## KI (Fm-3m, cubic)
r2SCAN meta-GGA results
lattice constant a: 7.095 Å
density: 3.087 g/cm³
mean distance to the nearest neighbour: 3.547 Å
observed: a = 7.066 Å, density 3.13 g/cm³ (B1)

## ZnGaAlSe4 (I-4, tetragonal)
DFT-LDA results
volume: 22.9 Å³/atom

## tetragonal ZrOS (P4/nmm, tetragonal), (001) biaxial strain, ε_∥ = +1.5%, ε_⊥ = 0
PET-OMat-S (machine-learned potential) results
energy relative to the unstrained cell: 7.224 meV/atom
mean in-plane stress, positive in tension: 5.421 GPa

## Ba2BiNbO6 (P4/mmm, tetragonal)
CHGNet 0.3.0 (machine-learned potential) results
volume: 16.5 Å³/atom

## HfTiW4 (F-43m), +4.5% shear strain between [001] and [110]
PET-OMat-S (machine-learned potential) results
energy relative to the unstrained cell: 11.95 meV/atom
shear stress: 4.727 GPa

## BN (F-43m, cubic), at 4.5 GPa
DFT (PBE) results
static dielectric constant: 6.9
observed: BN (F-43m) at ambient pressure: static permittivity 7.1 (300 K, infrared reflectivity)

## GeHfO4 (P21/m, monoclinic), -1.5% uniaxial strain parallel to [100]
DFT (PBEsol) results
electron effective mass: 0.65 m_e

## TiSe2, sheet, in the unit cell of TiS2
DFT (PBE) results
density of states within about 0.2 eV of the Fermi level: 0.344 states/eV per atom